PdCu5Sn6 (P-3m1, no. 164) by r²SCAN → density 8.349 g/cm³, mean distance to the nearest neighbour 2.615 Å, lattice constant a 4.121 Å, lattice constant c 15.37 Å, mean distance from the Pd site to its 8 nearest neighbours 2.719 Å
copper scandium oxide (P4/mmm, no. 123) by PBE → density 5.437 g/cm³, mean distance to the nearest neighbour 2.055 Å, lattice constant a 3.875 Å, lattice constant c 2.858 Å, mean distance from the Sc site to its 4 nearest neighbours 2.407 Å
calcium trisulfide (Pmm2, no. 25) by PBEsol → density 2.718 g/cm³, mean distance to the nearest neighbour 2.463 Å, lattice constant a 4.218 Å, lattice constant b 5.092 Å, lattice constant c 3.876 Å, mean distance from the Ca site to its 6 nearest neighbours 2.843 Å
lanthanum lutetium oxide (R-3c, no. 167) by PBEsol → density 8.274 g/cm³, mean distance to the nearest neighbour 2.213 Å, lattice constant a 5.940 Å, lattice constant c 14.26 Å, mean distance from the La site to its 3 nearest neighbours 2.308 Å
In2Al3AsSb4 (Imm2, no. 44) by PBE → density 4.651 g/cm³, mean distance to the nearest neighbour 2.687 Å, lattice constant a 4.442 Å, lattice constant b 4.460 Å, lattice constant c 31.44 Å, mean distance from the In site to its 4 nearest neighbours 2.800 Å
Li2MoO4 (Fd-3m) by PBEsol → density 3.902 g/cm³, mean distance to the nearest neighbour 1.875 Å, lattice constant a 8.395 Å, mean distance from the Li site to its 6 nearest neighbours 2.123 Å; vs experimental value: a = 8.45 Å (powder XRD); Li2MoO4 (R-3): density = 3.03 g/cm³ (single crystal)
Sr3ReH7 (P63/mmc, no. 194) by PBEsol → density 4.588 g/cm³, mean distance to the nearest neighbour 2.034 Å, lattice constant a 5.436 Å, lattice constant c 12.90 Å, mean distance from the Sr site to its first shell of neighbours 2.631 Å
Mn6Ni2CN (P4/mmm, no. 123) by PBE → density 6.967 g/cm³, mean distance to the nearest neighbour 2.074 Å, lattice constant a 3.836 Å, lattice constant c 7.661 Å, mean distance from the Ni site to its 12 nearest neighbours 2.711 Å